{"formula": "LaAlBr6", "sg": "P4122", "xc": "DFT-HSE06", "computed band gap [eV]": 4.89}
{"formula": "U6Co", "sg": "I4/mcm", "xc": "DFT-r2SCAN", "density ρ [g cm⁻³]": 18.32, "decomposition energy (negative if stable) [meV atom⁻¹]": 40, "crystal binding energy relative to isolated atoms [eV atom⁻¹]": 5.36, "DOS at E_F [per eV per atom]": 1.64, "expt.": "density = 17.7 g/cm³"}
{"formula": "Li2RhAs", "sg": "F-43m", "xc": "r²SCAN+rVV10", "volume [Å³/atom]": 12.8}
{"formula": "Ni2CuGa", "sg": "I4/mmm", "xc": "DFT-r2SCAN", "magnetization M [μB per atom]": 0.00}
{"formula": "Ag4CuCd7In4Se15I", "sg": "P1", "xc": "HSEsol", "computed band gap [eV]": 0.94}
{"formula": "LiCu3Zr2O6", "sg": "P63/mcm", "xc": "DFT-r2SCAN", "volume [Å³/atom]": 13.0}
{"formula": "MgIn8", "sg": "I4/mmm", "xc": "r²SCAN+rVV10", "heat of formation [eV atom⁻¹]": -0.03}
{"formula": "Os2TiSi", "sg": "Fm-3m", "xc": "DFT-r2SCAN", "bulk modulus B_0 [GPa]": 299}
{"formula": "Ir2CuB", "sg": "Cmcm", "case": "(041) surface", "xc": "DFT-r2SCAN", "workfunction [eV]": 5.01}
{"formula": "LaW2AsO9", "sg": "C2/c", "xc": "DFT-r2SCAN", "heat of formation [eV atom⁻¹]": -2.44}
{"formula": "barium zirconium borate", "sg": "R-3", "xc": "DFT-HSE06", "computed minimum direct band gap [eV]": 6.16, "density ρ [g cm⁻³]": 4.36, "decomposition energy (negative if stable) [meV atom⁻¹]": -25}
{"formula": "BiW2S4Cl3", "sg": "P312", "xc": "DFT-r2SCAN", "computed band gap [eV]": 1.50}
{"formula": "chalcopyrite AISe", "case": "H at an interstitial site (H_i)", "xc": "a hydrogen-like model (on r²SCAN's band mass)", "remark": "a hydrogen-like estimate", "donor energy level below the bottom of the conduction band [eV]": 0.01, "deepest defect transition level, from the nearer of the VBM and CBM [eV]": 0.01}
{"formula": "BaZrN2", "sg": "Pna21", "xc": "DD-RSH-CAM with spin-orbit coupling", "computed bandgap difference (lowest direct − fundamental, DD-RSH-CAM) [eV]": 0.03}
{"formula": "Gd6CrO12", "sg": "R-3", "xc": "DFT-r2SCAN", "remark": "the magnetic order is undecided", "magnetization M [μB per atom]": 0.00}
{"formula": "MgTa6Se3", "sg": "I4/mmm", "xc": "r²SCAN+rVV10", "bulk modulus B_0 [GPa]": 80}
{"formula": "HfCoGe", "sg": "Pnma", "xc": "DFT-r2SCAN", "density ρ [g cm⁻³]": 11.35, "decomposition energy (negative if stable) [meV atom⁻¹]": -75, "crystal binding energy relative to isolated atoms [eV atom⁻¹]": 5.62, "DOS at E_F [per eV per atom]": 0.41}
{"formula": "MnNi", "sg": "P21/m", "xc": "DFT-r2SCAN", "heat of formation [eV atom⁻¹]": -0.27}
{"formula": "Ta2WO8", "sg": "Cmm2", "case": "He at an interstitial site (He_i)", "xc": "DFT-r2SCAN", "He–host binding energy for a single guest atom [eV]": -0.56, "change in cell volume induced by one extra helium atom [Å³]": 0.8, "ΔM_tot of the cell on adding one He atom [μ_B]": 0.00}
{"formula": "Hg2TiTe4", "sg": "I-4", "case": "interstitial Cu", "xc": "r²SCAN+rVV10", "change in cell volume induced by one extra copper atom [Å³]": 13.7, "ΔM_tot of the cell on adding one Cu atom [μ_B]": 0.00}
{"formula": "rubidium dititanate", "sg": "P4/nmm", "xc": "DFT-r2SCAN", "heat of formation [eV atom⁻¹]": -2.81}
{"formula": "NaLaTa2O7", "sg": "P4122", "xc": "DFT-HSE06", "computed band gap [eV]": 3.38}
{"formula": "RbBaZnIO6", "sg": "F-43m", "xc": "DFT-r2SCAN", "bulk modulus B_0 [GPa]": 116}
{"formula": "Ca6HfO8", "sg": "Fm-3m", "xc": "DFT-HSE06", "heat of formation [eV atom⁻¹]": -3.15}
{"formula": "PbLaRhTiO6", "sg": "Pc", "xc": "DFT-r2SCAN", "heat of formation [eV atom⁻¹]": -2.45}
{"formula": "CaTh4(AsO4)6", "sg": "P1", "xc": "DFT-r2SCAN", "volume [Å³/atom]": 15.2}
{"formula": "PrClF2", "sg": "Pnma", "xc": "r²SCAN+rVV10", "bulk modulus B_0 [GPa]": 67}
{"formula": "Li3Ta8Co8Ga3Sn5", "sg": "R3m", "xc": "DFT-r2SCAN", "volume [Å³/atom]": 15.2}
{"formula": "NaCu15Zn8Sn8S32", "sg": "P-4", "xc": "r²SCANh", "magnetization M [μB per atom]": 0.00}
{"formula": "MgFePd2", "sg": "I4/mmm", "xc": "DFT-r2SCAN", "largest atom-resolved magnetic moment [μ_B]": 3.39, "volume magnetization μ_0M [T]": 0.72, "abs((N_↑ − N_↓)/(N_↑ + N_↓)) at E_F [%]": 61, "lowest energy among non-FM spin configurations, referenced to FM [meV per magnetic atom]": 29}
{"formula": "Hf3Ge(110)", "sg": "P42/n", "xc": "DFT-r2SCAN", "E_surf [J/m2]": 1.88}
{"formula": "CaCdO2", "sg": "I41/amd", "xc": "DFT-HSE06", "computed minimum direct band gap [eV]": 3.52, "computed energy gap including spin-orbit interaction [eV]": 2.52, "density ρ [g cm⁻³]": 5.74, "decomposition energy (negative if stable) [meV atom⁻¹]": -2, "expt.": "Cd0.5Ca0.5O (alloy, Fm-3m): optical gap = 2.83 eV"}